First-principles data

Pb$_2$AsNbO$_6$ (space group Amm2) | MACE-MPA-0 (machine-learned potential) (remark: doubtful: it relaxed to a cell whose proportions differ from the given one's by over 8%; without LO-TO splitting) | highest phonon wavenumber at q = 0 (without LO–TO splitting) 710 cm^-1
TiHfSrBaO$_6$ (space group Pmmm), +2% biaxial strain in the (100) plane | r²SCAN (remark: doubtful) | m$_h$* (harmonic average over directions) 1.350 m0
magnetite (Fe3O4) (space group Fd-3m) | GGA-PBE | volume per atom 10.5 A^3/atom [measured: volume 10.50 Å³/atom (diffraction)]
Ga3AlPAs3 (space group Pm) | SCAN (remark: doubtful: it includes the strain energy of another functional's geometry) | ΔE$_f$ -0.45 eV/atom
ordered Si$_{0.5}$Ge$_{0.125}$Sn$_{0.375}$ (space group Cm), +1% uniaxial strain along [100] | GGA-PBEsol | volume per atom 25.4 A^3/atom
CuPt-ordered In$_{0.5}$Al$_{0.5}$P | r²SCAN | effective mass of electrons 0.34 m0
NiRuPt$_2$Si$_4$ (space group Pm) | GGA-PBEsol (remark: doubtful: it includes the strain energy of another functional's geometry) | ΔE$_f$ -0.66 eV/atom
IrCoSc$_2$O$_6$ (space group C2/m) | optB88-vdW (remark: doubtful) | m$_h$* (harmonic average over directions) 2.273 m0
CdMg3Te4 (space group P-4m2) | r2SCAN+D3(BJ)-ATM | volume per atom 33.7 A^3/atom
ordered Sn$_{0.5}$Ge$_{0.5}$O$_2$ (space group Cmmm), -2% biaxial strain in the (001) plane | HSE06@PBE | computed bandgap 2.57 eV
PbCdO$_2$ (space group P4mm), at 1 GPa | rev-vdW-DF2 | effective mass of electrons 0.65 m0
Mo4Se3S5 (space group Cm), -3.6% biaxial strain in the (100) plane, other dimensions held | GFN1-xTB (tight binding) (remark: doubtful: it relaxed to a cell whose proportions differ from the given one's by over 8%) | effective mass of electrons 0.83 m0
VO$_2$ (space group Fm-3m) | GGA-PBE (remark: without LO-TO splitting) | highest phonon wavenumber at q = 0 (without LO–TO splitting) 546 cm^-1 [measured: VO2 (low-temperature phase, P21/c): highest zone-centre phonon 710 cm⁻¹ (infrared-active, E perpendicular to a_m, infrared spectroscopy)]
Ca$_3$GeP (space group Pm-3m) | GGA-PBE | D(E) averaged from about 0.2 eV below to about 0.2 eV above E$_F$ 0.918 states/eV per atom | Hill-averaged shear modulus G$_H$ 21.86 GPa | Hill Young's modulus E$_H$ 54.44 GPa | second-order elastic constant C$_{11}$ 83.37 GPa | second-order elastic constant C$_{12}$ 11.73 GPa | second-order elastic constant C$_{44}$ 15.53 GPa
ZnInSiN$_3$ (space group Cc), +1.2% biaxial strain in the (001) plane | r²SCAN | effective mass of electrons 0.24 m0
ordered Ti$_{0.5}$Zr$_{0.5}$O$_2$ (space group Cmmm), on the lattice of HfZrO4 | r²SCAN | computed smallest valence-to-conduction band gap at the same k-point 2.384 eV [measured: unstrained Ti0.5Zr0.5O2 (alloy, Pbcn): band gap 3.65 eV (diffuse reflectance at room temperature)]
Al$_3$P$_2$As (space group Imm2) | GGA-PBEsol | ΔE$_f$ -0.52 eV/atom
tetragonal BiGeSbTe4 (space group I-4m2) | PET-OMAD-S (machine-learned potential) | ΔE$_f$ -0.03 eV/atom
SiC2 (space group P-3m1), +1% biaxial strain in the (0001) plane, other dimensions held | r²SCAN | strain-induced change in total energy 3.124 meV/atom | direction-averaged in-plane stress σ$_{ip}$ (positive for tension) 5.837 GPa
Ti4W3IrSi8 (space group Pm), at 8 GPa | GGA-PBEsol | longest center-to-vertex distance in the Ir coordination polyhedron 2.555 Å | volumetric change -3.808 %
Al$_2$GaIn$_3$N$_6$ (space group P3m1), +1.5% uniaxial strain along [1-100] | PET-MAD-S 1.6+D3(BJ) (machine-learned potential) | strain-induced change in total energy 1.861 meV/atom | uniaxial stress (+ tensile, − compressive) 3.152 GPa
Ca$_2$SbTaO$_6$ (space group I4/m), at 2 GPa | HSE03 | computed bandgap 2.37 eV
In$_2$AlN$_3$ (space group P-3m1) | DFT-LDA | computed bandgap 0.94 eV
Pt3TeSSe4, sheet, +0.8% uniaxial strain along a shortest lattice vector | GGA-PBEsol (remark: doubtful) | electron affinity χ 4.59 eV
SrAl2HfO6 (space group R32) | SCAN | effective mass of electrons 0.69 m0
LaNbO4 (space group I41/a), +1% biaxial strain in the (001) plane | rVV10 | computed smallest valence-to-conduction band gap at the same k-point 4.152 eV [measured: unstrained LaNbO4 (monoclinic fergusonite, C2/c): band gap 4.35 eV (powder, UV-vis diffuse reflectance)]
Ru$_2$Si (space group P6$_3$/mmc), on the lattice of Ni2Si | AM05 | D(E) averaged from about 0.2 eV below to about 0.2 eV above E$_F$ 0.997 states/eV per atom
half-Heusler LuNiSb (space group F-43m), +3.6% biaxial strain in the (111) plane | GGA-PBEsol (remark: without LO-TO splitting) | highest phonon wavenumber at q = 0 (without LO–TO splitting) 203 cm^-1
LiNbO3-type SnMnO$_3$, -4.5% biaxial strain in the (0001) plane | GGA-PBEsol | computed bandgap 0.00 eV
CrGe$_2$S$_3$ (space group Immm), -2.4% uniaxial strain along [001] | GGA-PBEsol | longest center-to-vertex distance in the Ge coordination polyhedron 2.699 Å | mean transverse strain ε$_{trans}$ 0.762 %
NiFe (space group R-3m) | GGA-PBEsol | ΔE$_f$ 0.01 eV/atom
ThCr2Si2 (space group I4/mmm), +3% biaxial strain in the (001) plane, other dimensions held | GGA-PBEsol | net magnetic moment μ 0.00 μB per atom